MgPb2SnSe2S2 (space group P2/m); vdW-DF3-opt1; atomic volume: 24.9 A^3/atom
ordered Ba$_{2}$AuAs$_{0.5}$P$_{0.5}$ (space group P2/m, no. 10); GGA-PBEsol; formation energy: -0.84 eV atom⁻¹
ScSi2NbO8 (space group I-4); GGA-PBEsol; static dielectric constant ε$_{0}$: 18.0
ZrMn3CoCu (space group R3m); PBEsol+DMFT; largest long-lived d-shell local moment in the paramagnetic state: 0.885 μB; largest instantaneous d-shell moment m$_{inst}$: 2.215 μB; quasiparticle mass enhancement 1/Z: 1.916
BaWP3 (space group C2/m); r2SCAN meta-GGA; calculated electronic band gap: 0.00 eV
Fe2Pt (space group Cmmm); HSE06 hybrid DFT; formation energy: -0.39 eV atom⁻¹
KN$_{3}$ (space group R$\bar{3}$m, no. 166), [1$\bar{1}$00], [11$\bar{2}$0] shear strain component = +6.75%; r2SCAN meta-GGA (remark: without LO-TO splitting); highest-frequency Γ mode without LO–TO splitting: 2146 cm⁻¹; vs experiment: unstrained KN3 (I4/mcm): highest zone-centre phonon 2030 cm⁻¹ (powder, IR spectroscopy)
ordered Sr$_{2}$Si$_{0.5}$Ge$_{0.5}$O$_{4}$ (space group F222, no. 22); HSE06 hybrid DFT; calculated electronic band gap: 5.35 eV